When SnCd3S4 [Pm] is calculated with TM, the enthalpy of formation is -0.50 eV atom⁻¹.

We ran PET-MAD-S 1.6+D3(BJ) (machine-learned potential) on C5H3Br2N [Fmm2] and found that its enthalpy of formation is -0.03 eV atom⁻¹.

We ran DFT (LDA) on CaIrIn2 [Cmcm] (remark: doubtful: it includes the strain energy of another functional's geometry) and found that its enthalpy of formation is -0.46 eV atom⁻¹.

When NaUO3 [Pm-3m] is calculated with SevenNet-l3i5 (machine-learned potential), the enthalpy of formation is -2.80 eV atom⁻¹. Experimentally, NaUO3 (Pnma) has a formation enthalpy of -1495 kJ/mol (give or take 0.021, at 298 K, by solution calorimetry).